Computed values

Ca10Ge16B6O51 (Pba2) by r2SCAN0 -> a-axis length 15.035 Å, unit-cell edge length b 26.240 Å, c-axis length 4.693 Å
hauerite (manganese disulphide) by PBE0 -> a-axis length 6.106 Å [measured: a = 6.095 Å (pyrite)]
rock-salt europium monosulfide (Fm-3m) by DFT (r2SCAN) -> C33 141 GPa, C44 29.9 GPa, C66 29.9 GPa [measured: C44 = 27.3 GPa (NaCl type, single crystal)]
Ruddlesden-Popper distrontium titanate by r2SCAN+rVV10 -> calculated direct band gap 2.59 eV
orthorhombic europium trifluoride by r2SCANh -> calculated band gap 3.17 eV
iron oxide Fe4O5 (Cmcm) by BLYP -> V/N 10.3 Å3/atom [measured: volume = 9.94 Å³/atom (diffraction)]
B2 nickel titanium by rev-vdW-DF2 -> net spin moment 0.00 μ_B/atom
yellow-phase CsSnI3 (Pnma) by r2SCAN, corrected for spin-orbit coupling -> calculated direct band gap 2.27 eV